Computed values

Formula & Space group & System & Functional & Result & lab value \\
\hline
BaBeSbH & P3m1 & fixed SrBeSbH cell & AM05 & static ε_r 13.9 & - \\
Mg2PN3 & Cmc2_1 & - & SOGGA11-X & calculated band-gap energy 7.23 eV & band gap 5.0 eV (powder, diffuse reflectance) \\